First-principles data

According to SCAN, NaBaZrBiO6 (P4/nmm) (-0.5% uniaxial strain along [110]) has a computed minimum direct band gap of 1.948 eV.

At the rVV10 level, PdO8ICl (R3, no. 146) (remark: doubtful) shows a N(E) within ~0.4 eV of EF of 0.477 states/eV per atom.

At the DFT-PBE level, In2AsSb (P-4m2, no. 115) (remark: doubtful) shows an elastic constant C44 of 26.50 GPa, a ν_VRH of 0.306, a HV (empirical estimate) of 2.820 GPa, a polycrystalline longitudinal sound velocity of 3.533 km s⁻¹, a transverse acoustic velocity vT in polycrystalline form of 1.866 km s⁻¹ and a ΘD (elastic) of 193.6 K.

According to DFT-PBE, Ta2Nb3N5 (Cm, no. 8) (ε_biax = +1% in the (001) plane) (remark: doubtful) has a N(E) within ~0.2 eV of EF of 0.071 states/eV per atom.

At the DFT-PBE level, ZnCdSn2O6 (Cm, no. 8) ([001] axis strained uniaxially by -2.25%) (remark: doubtful) shows a directionally averaged hole effective mass (harmonic mean) of 5.927 m_0.

At the MACE-MPA-0 (machine-learned potential) level, Cu4SnAs (P4mm, no. 99) shows a lowest q = 0 optical phonon frequency ν_opt (minus sign if imaginary) of 66.98 1/cm.

According to hybrid DFT (HSE06), Fe2SbTe (P-6m2, no. 187) ([0001] axis strained uniaxially by +0.8%) has a largest atomic spin magnetic moment of 2.527 Bohr magnetons.

According to DFT-PBEsol, LuSi2TaO8 (I-4m2, no. 119) (remark: doubtful) has a directionally averaged hole effective mass (harmonic mean) of 5.455 m_0.

At the PBE0@PBE level, Ga4HfO8 (C2/m) shows a computed minimum direct band gap of 5.409 eV.

Experiment gives TiRh3 (Pm-3m) a volume of 13.96 Å³/atom (diffraction). According to DFT-PBEsol, L12 TiRh3 has a cell volume per atom of 13.7 Å³ per atom.

At the DFT-PBE level, MnFePtNi (Pmmm, no. 47) shows a N(E) within ~0.2 eV of EF of 1.070 states/eV per atom, an avg. Fermi velocity vF of 2.900 10⁵ m/s, a spin polarization P close to the Fermi level of -44.13 %, a largest atomic spin magnetic moment of 3.345 Bohr magnetons, an isotropically averaged Drude plasma energy of 5.845 eV and a mean ρ0 × λ over crystal directions of 6.990 10⁻¹⁶ Ω m².

At the HSE06@PBE level, GeSi5N8 (Pm, no. 6) (ε_biax = +1.6% in the (010) plane) shows a computed minimum direct band gap of 5.629 eV.

At the DFT (r2SCAN) level, HfZr3O8 (C222) (+2.25% biaxial strain in the (001) plane, other dimensions held) shows a CBM effective mass of 0.71 m_0.

At the PBE+D3(BJ) level, Mo2S3Se (P-3m1, no. 164) shows an energy relative to the ordered P3m1 structure of 1.401 meV atom⁻¹.

Experimentally, TeO3 (R-3c) at ambient pressure has a volume of 11.35 Å³/atom (diffraction). At the PET-MAD-S 1.6 (machine-learned potential) level, TeO3 (R-3c) (at 15 GPa) shows a cell volume per atom of 10.4 Å³ per atom.

At the AM05 level, Nb2AsP (Imm2) (remark: doubtful) shows a N(E) within ~0.2 eV of EF of 0.174 states/eV per atom.

In the lab, unstrained CrPO4 (Imma) shows a volume of 11.74 Å³/atom (diffraction). According to DFT (r2SCAN), beta-CrPO4 (Cmcm) (+1.5% biaxial strain in the (001) plane) (remark: not the ground state) has a cell volume per atom of 10.5 Å³ per atom.

Experiment gives unstrained Ni3Si (Pm-3m) a band gap of 0 eV (metallic, no gap). According to DFT (r2SCAN), L12 Ni3Si (ε_biax = +2.4% in the (111) plane) has a computed band gap of 0.00 eV.

At the PET-OMAD-S (machine-learned potential) level, Sn2Pb5Si (R3m, no. 160) shows a ΔHf of 0.26 eV atom⁻¹.

According to optB88-vdW, Ba3HfTi2O9 (Amm2, no. 38) has a computed band gap of 2.56 eV.

At the DFT-PBEsol level, HfNbN2 (Imma, no. 74) (under an applied pressure of 5 GPa) shows an a-axis length of 6.242 Å, a lattice constant b of 8.822 Å, a lattice constant c of 6.241 Å, a crystal density of 11.57 g/cm^3, a mean nearest-neighbour (NN) spacing of 2.198 Å and a d_min(Nb–first shell) of 2.205 Å.

According to DFT (r2SCAN), ZrSi2O6 (C222, no. 21) (ε_biax = +2.4% in the (001) plane) has a distance from Zr to its farthest first-shell neighbor of 1.960 Å and a strain perpendicular to the (001) plane of -3.209 %.

According to PET-OMat-S (machine-learned potential), BaAl4 (I4/mmm) has a cell volume per atom of 23.8 Å³ per atom.

At the PBE+U level, CsMoMn3O9 (P-6c2) shows a largest atomic spin magnetic moment of 3.500 Bohr magnetons.

At the PBE+U level, Ba4CrMo2O12 (R-3m) shows a largest atomic spin magnetic moment of 2.120 Bohr magnetons.

According to LDA+U, WV2MoO10 (P-4, no. 81) has a largest atomic spin magnetic moment of 0.986 Bohr magnetons.

At the DFT-PBE level, rock-salt VC (Fm-3m, no. 225) (remark: without LO-TO splitting) shows a highest optical phonon frequency at Γ of 541 1/cm.

When Mn3Pt (cubic, Pm-3m) is measured, the ordered moment is 3 μB (for Mn, 77 K). According to DFT (LDA), Mn3Pt (P-4m2) has a N(E) within ~0.4 eV of EF of 1.181 states/eV per atom and a largest atomic spin magnetic moment of 2.081 Bohr magnetons.

According to DFT-PBEsol, CsSrGa4H4 (P2/m) has an electronic DOS g(EF) of 0.141 states/eV per atom.

At the PET-MAD-S 1.6+D3(BJ) (machine-learned potential) level, W4S5Se3 (P3m1, no. 156) (-1.5% equibiaxial strain in (0001), other strain components zero) shows an E(ε) − E(0) of 7.897 meV atom⁻¹ and an average in-plane stress (tensile positive) of -4.541 GPa.

At the MACE-MPA-0 (machine-learned potential) level, CoMnVS4 (Imma) (remark: without LO-TO splitting) shows a highest optical phonon frequency at Γ of 293 1/cm.

At the DFT-PBEsol level, Mo3Ti4N7 (C2/m) (on the lattice of Zr3Ti4N7) shows a mean nearest-neighbour (NN) spacing of 2.121 Å and an average of the 6 shortest interatomic distances from the Mo site of 2.229 Å.